* ordered CdTe0.5Se0.5 (space group P-4m2), biaxially strained by -2.4% in the (110) plane: DFT (PBEsol) cell volume per atom 30.6 Å³/atom
* NaBr2F (space group P4/mmm), pressure: 1 GPa: DFT (PBE) cell volume per atom 23.9 Å³/atom
* MgGeO3 (space group R32), biaxially strained by +1.2% in the (0001) plane: rigid-ion Morse (force field) cell volume per atom 10.0 Å³/atom [experiment: unstrained MgGeO3 (C2/c): volume = 10.88 Å³/atom (293 K, diffraction)]
* Rb3CoF6 (space group I4/mmm): DFT (PBEsol) cell volume per atom 18.9 Å³/atom
* LiScZr2 (space group Pmm2), pressure: 6 GPa: DFT (PBEsol) cell volume per atom 19.6 Å³/atom
* rhombohedral Ba2BiTaO6, biaxially strained by +2% in the (0001) plane: MACE-MPA-0 (machine-learned potential) cell volume per atom 16.7 Å³/atom
* Hf2TiNbO8 (space group P1): DFT (PBEsol) cell volume per atom 10.7 Å³/atom
* SnZnO2 (space group P4/nmm): DFT-LDA cell volume per atom 13.6 Å³/atom
* TaAs (space group I41md): DFT (PBEsol) cell volume per atom 17.1 Å³/atom
* La2Zr2O7 (space group Fd-3m), +1% strain applied along the [111] axis: DFT (PBEsol) cell volume per atom 14.1 Å³/atom [experiment: unstrained La2Zr2O7 (Fd-3m): volume = 14.26 Å³/atom (diffraction)]
* AgNa4Cl5 (space group Immm), -1.5% biaxial strain in the (001) plane: DFT (PBEsol) cell volume per atom 21.1 Å³/atom
* Ni3Al4 (space group C2/m), +1.2% biaxial strain in the (100) plane: PET-OMAD-S (machine-learned potential) cell volume per atom 14.3 Å³/atom